DFT results

crystal  space group  functional  remark  magnetic moment [μB per atom]  measured
Be3MnCoZn3  P-4m2  vdW-DF-cx  -  0.24  -
Sr₂CrReO₆ (strontium chromium rhenium oxide)  Fm3̄m  PBE+U  doubtful  0.10  Sr2CrReO6 (Fm-3m): saturation moment per atom 0.129 μB (film, magnetometry)